GGA-PBEsol run on CuAlTe2 in P3m1 finished: formation enthalpy = -0.21 eV per atom
GGA-PBEsol run on TaNbW2S8 in Cmm2 finished: formation enthalpy = -0.73 eV per atom
vdW-DF-cx run on gallium antimonide (GaSb) in Pa-3 (remark: doubtful: it includes the strain energy of another functional's geometry) finished: formation enthalpy = -0.03 eV per atom; vs expt.: GaSb (F-43m): formation enthalpy = -41.8 kJ/mol (298 K)
LAK run on Rb4Au7Sn2 in R-3m (remark: doubtful: it includes the strain energy of another functional's geometry) finished: formation enthalpy = -0.49 eV per atom
GGA-PBE run on Ga2ScAlO6 in P1 (remark: doubtful: it includes the strain energy of another functional's geometry) finished: formation enthalpy = -2.50 eV per atom
SCAN run on Ta4MoWC2N4 in Cm (remark: doubtful: it includes the strain energy of another functional's geometry) finished: formation enthalpy = -0.89 eV per atom
GGA-PBEsol run on MoWV2O8 in P1 (remark: doubtful: this method may have relaxed the cell to another structure than the given one) finished: formation enthalpy = -2.25 eV per atom
WC run on TiPtSe3Te, nanosheet (remark: doubtful: it includes the strain energy of another functional's geometry) finished: formation enthalpy = -0.61 eV per atom
PBE+D3(BJ) run on ordered InSe0.5S0.5 in Cm finished: formation enthalpy = -0.55 eV per atom
r2SCAN+D3(BJ) run on NbWS4 in Cm, nanosheet, 1-layer slab finished: formation enthalpy = -1.03 eV per atom
PBE+D3(BJ) run on Te3SeO12 in P-1 (remark: doubtful: it includes the strain energy of another functional's geometry) finished: formation enthalpy = -0.46 eV per atom
r²SCAN run on Na2PtH6 in Fm-3m finished: formation enthalpy = -0.44 eV per atom
rVV10 run on CaHfSi2 in Amm2 (remark: doubtful: it includes the strain energy of another functional's geometry) finished: formation enthalpy = -0.40 eV per atom
r²SCAN run on α-cristobalite GeO2 in P41212 (remark: doubtful: it includes the strain energy of another functional's geometry) finished: formation enthalpy = -1.73 eV per atom; vs expt.: GeO2 (phase not stated): formation enthalpy = -554.8 kJ/mol (298 K)
r²SCAN run on PbSnSeTe in R3m (remark: doubtful: it includes the strain energy of another functional's geometry) finished: formation enthalpy = -0.45 eV per atom
GGA-PBEsol run on Ta2NbN3 in Amm2 finished: formation enthalpy = -1.37 eV per atom
SevenNet-0 (machine-learned potential) run on FeCoPtNi in Pmmm finished: formation enthalpy = -0.06 eV per atom
rVV10 run on ordered W0.5Mo0.5Te2 in Cm finished: formation enthalpy = -0.07 eV per atom
PBE+D3(BJ) run on Sc4COCl4 in P2/m, nanosheet, 1-layer slab finished: formation enthalpy = -2.08 eV per atom
MACE-MPA-0 (machine-learned potential) run on LiY3S3TeSe in P-6 finished: formation enthalpy = -1.43 eV per atom
DFT-LDA run on Hf4C3N in Pm-3m finished: formation enthalpy = -1.38 eV per atom
MACE-MPA-0 (machine-learned potential) run on In4GaAs3Sb2 in Cm finished: formation enthalpy = -0.19 eV per atom
GGA-PBE run on Y2In2Sc4AlGa3N12 in C2 finished: formation enthalpy = -0.88 eV per atom
GGA-PBE run on SnHf3O8 in C2/m finished: formation enthalpy = -2.97 eV per atom
GGA-PBE run on Hf3As2S3 in P-62m (remark: doubtful: it includes the strain energy of another functional's geometry) finished: formation enthalpy = -1.14 eV per atom
r²SCAN run on Sr2TiNbO6 in P4/mmm finished: formation enthalpy = -3.29 eV per atom
PBE+D3(BJ) run on TiGePTe2 in R3m finished: formation enthalpy = -0.36 eV per atom
GGA-PBEsol run on In2Hf2O7 in C2/m (remark: doubtful: it includes the strain energy of another functional's geometry) finished: formation enthalpy = -2.49 eV per atom
r²SCAN run on CoNi2Si6 in I4/mmm (remark: doubtful: it includes the strain energy of another functional's geometry) finished: formation enthalpy = -0.41 eV per atom
r2SCAN+rVV10 run on MgSn5O6 in Cm, nanosheet, 1-layer slab (remark: doubtful: it includes the strain energy of another functional's geometry) finished: formation enthalpy = -1.49 eV per atom
PBE+D3(BJ) run on W3MoTe8 in Pm finished: formation enthalpy = -0.14 eV per atom
GGA-PBE run on MgCuAl2 in Cmcm (remark: doubtful: it includes the strain energy of another functional's geometry) finished: formation enthalpy = -0.18 eV per atom; vs expt.: formation enthalpy = -63.22 kJ/mol